Simulation summary

Within DFT (PBEsol), an O dopant on a N site (next to 3 In and 3 Sc) in InSc2N3 in P-3m1 (1-in-12 replacement) (remark: doubtful: it includes the strain energy of another functional's geometry) is found to have a substitution energy E_sub of -2.35 eV.
A neutral Mg vacancy in MgCdSSe in P3m1 (36-atom cell) was studied in DFT (PBEsol), where its average displacement of first-nearest-neighbor atoms away from the defect site equals -0.137 Å and its max. displacement of host atoms equals 0.141 Å.
Within DFT (PBE), SnZnMgO4 in Pmc21 is found to have a reciprocal of the direction-averaged inverse hole effective mass of 3.030 mₑ.
Within MACE-MPA-0 (machine-learned potential), ZnMg2CdO4 in Pm is found to have an atomic volume of 13.3 Å³ per atom.
Within DFT (PBEsol), the D019 Co3Nb(0001) surface (4.1 Å thick film) is found to have a work function φ of 4.75 eV.
Within PBE+D3(BJ), a two-dimensional (2D) nanosheet of alpha-V2O5 in Pmmn (number of layers: 2) is found to have an average distance from each atom to its closest neighbor of 1.699 Å, a thickness excluding van der Waals radii of 8.762 Å and an avg. interlayer spacing of 4.512 Å.
Within DFT-LDA, Cd3ZnTe4 in P-43m is found to have an E_form of -0.38 eV/atom.
Neutral W on the Nb site in WNbS4 in P-6m2 (24 atoms per supercell, pure elements as reference) was studied in PBE+D3(BJ), where its energy of formation equals 0.54 eV.
Within DFT-LDA, an Al dopant on a Sn site (next to 6 As) in Sn4As3P in Pm-3m (1-in-16 replacement) is found to have a mean density of states in a window of roughly ±0.4 eV centred on EF of 0.340 states/eV per atom.
Within DFT (PBEsol), GeSb2Se4 in R-3m (remark: doubtful) is found to have a mean density of states in a window of roughly ±0.2 eV centred on EF of 0.340 states/eV per atom.
A two-dimensional (2D) nanosheet of MoWS3Se in Cm (number of layers: 2) was studied in r²SCAN+D3(BJ) (remark: doubtful), where its ionization potential (IP) equals 5.81 eV.
A Nb dopant on a Ta site in WTaS2Se2 in P-6m2 (1-in-4 replacement) was studied in DFT (PBE) (remark: doubtful: it includes the strain energy of another functional's geometry), where its substitution energy E_sub equals -0.08 eV.
Zn3CdTe2Se2 in Cmm2 was studied in DFT-LDA (remark: doubtful: it includes the strain energy of another functional's geometry), where its E_form equals -0.45 eV/atom.
the MoP(11-20) surface in P-6m2 (9.6 Å thick film) was studied in DFT (PBEsol), where its γ_surf equals 2.75 J/m^2.
Within DFT (r2SCAN), neutral Cu on the Ag site in L12 AgCu3 in Pm-3m (32-atom supercell) is found to have an average displacement of first-nearest-neighbor atoms away from the defect site of -0.062 Å and a max. displacement of host atoms of 0.062 Å.
Sc3AlO6 in R3 was studied in MACE-MPA-0 (machine-learned potential), where its Hill shear modulus equals 89.80 GPa, its Hill-averaged Young's modulus equals 230.6 GPa, its frequency of the highest optical mode at Γ in the computed cell equals 641.7 cm⁻¹, its mixing enthalpy with respect to R-3c Sc2O3 and R-3c Al2O3 equals 35.21 meV/atom, its polycrystalline Poisson's ratio ν (Hill average) equals 0.284 and its longitudinal sound speed in the polycrystalline material equals 8.767 km s⁻¹.
AlGaPSb in R3m was studied in DFT (PBE), where its unit cell dimension a equals 4.157 Å and its c-axis length equals 20.42 Å.
WMoS2O2 in Cmmm was studied in DFT (r2SCAN), where its E_form equals -1.16 eV/atom.
the Al2GaInSb4(010) surface in Cm (11.0 Å thick film) was studied in LAK, where its CBM depth below vacuum equals 3.96 eV.
Within DFT (PBEsol), the Zr3CN2(010) surface in Immm (9.3 Å thick film) (remark: doubtful: it includes the strain energy of another functional's geometry) is found to have a γ_surf of 1.64 J/m^2.
Within DFT (PBEsol), a neutral O-site vacancy (next to 1 Nb) in NbTaLi2O6 in Amm2 (30 atoms per supercell, pure elements as reference) (remark: doubtful: it includes the strain energy of another functional's geometry) is found to have an energy of formation of 5.47 eV.
Within PET-OMAD-S (machine-learned potential), Ge3SnSi2N8 in R-3m is found to have an E_form of -0.31 eV/atom.
A neutral Al-site vacancy in AlFe2Mo in I4/mmm (32-atom supercell) was studied in DFT (r2SCAN), where its mean density of states in a window of roughly ±0.4 eV centred on EF equals 0.567 states/eV per atom, its total spin moment ms of the cell equals 0.003 μ_B and its largest single-site spin moment (m_max) equals 2.416 μ_B.
Within DFT (r2SCAN), a neutral O-site vacancy in ferroelectric NaNO2 (32-atom supercell) is found to have a theoretical max. energy gap near EF of 1.608 eV and a theoretical E_LUMO − E_HOMO of 0.971 eV. When undoped NaNO2 (Imm2) is measured, the optical gap is 3.22 eV (77 K, optical absorption onset).